PBE gives rock salt CdTe (+0.5% equibiaxial strain in (001)) a volume of 28.9 Å³/atom. In the lab, unstrained CdTe (F-43m) shows a volume of 34.01 Å³/atom (diffraction).
PET-OMat-S (machine-learned potential) predicts that FeCrGe (P63/mmc, no. 194) has a volume of 13.1 Å³/atom.